According to r2SCAN+rVV10, SrSeO3 (P21/m) (remark: without LO-TO splitting) has a highest-frequency Γ mode without LO–TO splitting of 812 cm-1.

According to r2SCAN+rVV10, the lithium lead indium selenide LiPb2InSe4 (C2/m) (remark: without LO-TO splitting) has a highest-frequency Γ mode without LO–TO splitting of 208 cm-1.

At the r2SCAN+rVV10 level, NH4NaI2 (F-43m) (remark: without LO-TO splitting) shows a highest-frequency Γ mode without LO–TO splitting of 3256 cm-1.

At the r2SCAN+rVV10 level, the potassium copper zirconium sulfide KCuZrS3 (Cmcm) (remark: without LO-TO splitting) shows a highest-frequency Γ mode without LO–TO splitting of 344 cm-1.

At the r2SCAN+rVV10 level, HgC2N3 (P-1) (remark: without LO-TO splitting) shows a highest-frequency Γ mode without LO–TO splitting of 2284 cm-1.

At the r2SCAN+rVV10 level, TlSe-type InTlTe2 (remark: without LO-TO splitting) shows a highest-frequency Γ mode without LO–TO splitting of 189 cm-1.

At the r2SCAN+rVV10 level, Sr2Li2SbP (P-6m2) (remark: without LO-TO splitting) shows a highest-frequency Γ mode without LO–TO splitting of 434 cm-1.

According to r2SCAN, Li2SbAs (P21/c) (remark: without LO-TO splitting) has a highest-frequency Γ mode without LO–TO splitting of 350 cm-1.

Experiment gives Ca3P2O8 (R-3m) a highest zone-centre phonon of 1095 cm⁻¹ (powder, Raman). According to r2SCAN, Ca3P2O8 (R-3) (remark: without LO-TO splitting) has a highest-frequency Γ mode without LO–TO splitting of 1097 cm-1.

At the r2SCAN level, CaGeP2S6 (P21) (remark: without LO-TO splitting) shows a highest-frequency Γ mode without LO–TO splitting of 648 cm-1.

According to r2SCAN, the erbium scandium oxide ErSc3O6 (R3) (remark: without LO-TO splitting) has a highest-frequency Γ mode without LO–TO splitting of 647 cm-1.

In the lab, SbSeI (Pnma) shows a highest zone-centre phonon of 206 cm⁻¹ (film, Raman scattering). According to r2SCAN+rVV10, SbSeI (C2/m) (remark: without LO-TO splitting) has a highest-frequency Γ mode without LO–TO splitting of 209 cm-1.

According to r2SCAN, NaAsF6 (Cm) (remark: without LO-TO splitting) has a highest-frequency Γ mode without LO–TO splitting of 695 cm-1.

According to r2SCAN, the potassium zinc phosphide KZn4P3 (R-3m) (remark: without LO-TO splitting) has a highest-frequency Γ mode without LO–TO splitting of 328 cm-1.

At the r2SCAN level, the cesium sodium lutetium fluoride CsNa2LuF6 (P21) (remark: without LO-TO splitting) shows a highest-frequency Γ mode without LO–TO splitting of 488 cm-1.

When AgSCN (C2/c) is measured, the highest zone-centre phonon is 2150 cm⁻¹ (powder, Raman). At the r2SCAN level, AgSCN (P63mc) (remark: without LO-TO splitting) shows a highest-frequency Γ mode without LO–TO splitting of 2218 cm-1.

At the r2SCAN+rVV10 level, the sodium barium phosphide NaBaP (P4/nmm) (remark: without LO-TO splitting) shows a highest-frequency Γ mode without LO–TO splitting of 215 cm-1.

At the r2SCAN level, Na2CaC2O6 (P1) (remark: without LO-TO splitting) shows a highest-frequency Γ mode without LO–TO splitting of 1471 cm-1.

According to r2SCAN+rVV10, the barium selenide BaSe3 (P-421m) (remark: without LO-TO splitting) has a highest-frequency Γ mode without LO–TO splitting of 253 cm-1.

According to r2SCAN+rVV10, Li3AlF6 (Pna21) (remark: without LO-TO splitting) has a highest-frequency Γ mode without LO–TO splitting of 700 cm-1.

According to r2SCAN+rVV10, the aluminum vanadium oxide AlVO4 (P2/c) (remark: without LO-TO splitting) has a highest-frequency Γ mode without LO–TO splitting of 863 cm-1.

At the PBEsol+U level, the copper beryllium fluoride CuBeF4 (P21/c) (remark: without LO-TO splitting) shows a highest-frequency Γ mode without LO–TO splitting of 871 cm-1.

Measurements on SnO2 (rutile, P42/mnm) find a highest zone-centre phonon of 779.2 cm⁻¹ (powder, Raman). According to r2SCAN+rVV10, α-PbO2-type SnO2 (Pbcn) (remark: without LO-TO splitting) has a highest-frequency Γ mode without LO–TO splitting of 752 cm-1.

According to r2SCAN+rVV10, the sodium oxide Na2O (Fm-3m) (remark: without LO-TO splitting) has a highest-frequency Γ mode without LO–TO splitting of 306 cm-1.